{"formula": "(100)-oriented tetragonal Na2TlNbO4 surface", "sg": "No. 121", "case": "14.7 Å thick", "xc": "DFT (r2SCAN)", "remark": "doubtful: it includes the strain energy of another functional's geometry", "γ_surf [J/m^2]": 0.57}
{"formula": "orthorhombic GaAl5As3Sb3", "sg": "No. 25", "case": "Si-on-Sb substitution (SiSb) (site 1 of 3), 1 in every 6 substituted", "xc": "hybrid DFT (HSE06)", "calculated widest gap in the density of states around EF [eV]": 1.042, "calculated highest occupied to lowest unoccupied eigenvalue gap [eV]": 0.000}
{"formula": "(110)-oriented cubic Y2RuCo surface", "sg": "No. 225", "case": "11.8 Å thick", "xc": "DFT-PBEsol", "density of states N(E) averaged over approximately EF ± 0.2 eV [states/eV per atom]": 0.984, "spin polarisation near the Fermi level [%]": -25.91, "maximum atom-resolved spin moment [μ_B]": 0.640}
{"formula": "(010)-oriented orthorhombic In4GaP4Sb surface", "sg": "No. 44", "case": "8.4 Å thick", "xc": "TM", "IP [eV]": 4.61}
{"formula": "Pt5Ni4Cu", "sg": "P4/mmm", "case": "(110) surface, 3.8 Å film", "xc": "DFT-PBEsol", "density of states N(E) averaged over approximately EF ± 0.2 eV [states/eV per atom]": 1.592, "spin polarisation near the Fermi level [%]": -47.72, "maximum atom-resolved spin moment [μ_B]": 0.821}
{"formula": "delafossite YCuO2", "sg": "R-3m", "case": "Mn substituting for Cu, 1 in 7", "xc": "r2SCAN+rVV10", "total magnetic moment per cell [μ_B]": 4, "maximum atom-resolved spin moment [μ_B]": 3.546}
{"formula": "(100)-oriented orthorhombic Y3Pt surface", "sg": "No. 62", "case": "10.5 Å thick", "xc": "SOGGA", "WF [eV]": 2.66}
{"formula": "BaCo2F6", "sg": "P-31m", "xc": "hybrid DFT (HSE06)", "calculated widest gap in the density of states around EF [eV]": 5.081, "calculated highest occupied to lowest unoccupied eigenvalue gap [eV]": 5.081, "maximum atom-resolved spin moment [μ_B]": 2.742}
{"formula": "hexagonal Co3NiCu2", "sg": "No. 187", "xc": "HISS", "magnetic moment [μ_B/atom]": 1.02}
{"formula": "trigonal ordered Cd0.5Zn0.5Te", "sg": "No. 156", "case": "Hg-on-Zn substitution (HgZn), 1 in every 9 substituted", "xc": "HISS", "calculated widest gap in the density of states around EF [eV]": 1.873, "calculated highest occupied to lowest unoccupied eigenvalue gap [eV]": 1.873}
{"formula": "(11-20)-oriented trigonal Ac2S2Te surface", "sg": "No. 164", "case": "9.7 Å thick", "xc": "r2SCAN+D4", "IP [eV]": 4.54}
{"formula": "hexagonal ScNi5", "sg": "No. 191", "xc": "DFT (r2SCAN)", "cell volume per atom [Å³/atom]": 12.5, "experiment": "volume 12.34 Å³/atom (diffraction)"}
{"formula": "hexagonal SrPd2Al", "sg": "No. 194", "xc": "hybrid DFT (HSE06)", "density of states N(E) averaged over approximately EF ± 0.4 eV [states/eV per atom]": 0.346}
{"formula": "triclinic Rb13Ba2Au5Br10", "sg": "No. 1", "case": "closely spaced impurity pair", "xc": "DFT-PBEsol", "remark": "doubtful: the reference from which the result counts may be unsound", "pair association energy (negative favors association) [eV]": 0.523}
{"formula": "(10-11)-oriented trigonal Li2ZrF6 surface", "case": "12.6 Å thick", "xc": "DFT-PBEsol", "calculated energy band gap [eV]": 6.45}
{"formula": "monoclinic Y2MoWAs6", "sg": "No. 6", "xc": "DFT (r2SCAN)", "average bond length from W to its 5 closest atoms [Å]": 2.463, "average bond length from Mo to its 5 closest atoms [Å]": 2.467}
{"formula": "Sc4GaN3", "sg": "P63/mmc", "case": "S substituting for N (site 1 of 2), 16.7% S", "xc": "DFT-PBEsol", "density of states N(E) averaged over approximately EF ± 0.4 eV [states/eV per atom]": 0.324}
{"formula": "In8N2As4BiSb", "sg": "Cm", "xc": "DFT (r2SCAN)", "ρ_calc [g/cm³]": 6.106, "average distance from each atom to its closest neighbor [Å]": 2.501, "a [Å]": 29.23, "lattice parameter b [Å]": 4.185, "c [Å]": 7.235, "β (conventional cell) [°]": 104.3}
{"formula": "(10-10)-oriented hexagonal La3Rh2CuIn3 surface", "sg": "No. 189", "case": "19.5 Å thick", "xc": "PET-OMAD-S (machine-learned potential)", "γ_surf [J/m^2]": 0.99}
{"formula": "TiNi2", "sg": "P63/mmc", "xc": "DFT (LDA)", "density of states N(E) averaged over approximately EF ± 0.4 eV [states/eV per atom]": 1.386}
{"formula": "TaWMo4Al2", "sg": "R-3m", "case": "(11-20) surface, 11.1 Å film", "xc": "hybrid DFT (HSE06)", "remark": "doubtful: it includes the strain energy of another functional's geometry", "γ_surf [J/m^2]": 2.52}
{"formula": "BaAgInP2", "sg": "C2/m", "case": "(100) surface, 12.9 Å film", "xc": "hybrid DFT (HSE06)", "calculated energy band gap [eV]": 0.83}
{"formula": "trigonal CaZnSbH", "sg": "No. 156", "case": "neutral antisite Zn on the Ca sublattice (ZnCa), 36-atom simulation cell", "xc": "DFT (r2SCAN)", "average nearest-neighbor outward relaxation at the defect site [Å]": 0.288, "maximum atomic displacement in the host lattice [Å]": 0.289}
{"formula": "monoclinic Mg4SnTe2Se3", "sg": "No. 8", "xc": "hybrid DFT (HSE06)", "calculated energy band gap [eV]": 2.37}